formula  symmetry  case  method  result  experimental value
KBiCrO3  Imm2  -  HSE06  computed E_gap 0.00 eV  -
ZnSiN₂  P6̄m2  at 6 GPa  r2SCAN+D3(BJ)  cell parameter a 3.098 Å; length of lattice vector c 5.234 Å; density ρ 4.637 g/cc; average nearest-neighbor distance 1.789 Å; shortest bond length from N to its first coordination sphere 1.789 Å; maximum distance from N to its first-shell neighbors 1.789 Å  -
Bi₂Al₄O₉  Pbam  -1% uniaxial strain along [010]  PBE  V/N 12.3 A^3/atom  unstrained Bi2Al4O9 (Pbam): volume = 11.87 Å³/atom (diffraction)
ZrWSi₂  Pmmm  at 6 GPa  r2SCAN  near-Fermi-level density of states (DOS, window half-width ≈ 0.2 eV) 0.508 states/eV per atom; mean Fermi velocity ⟨vF⟩ 5.840 10⁵ m/s  -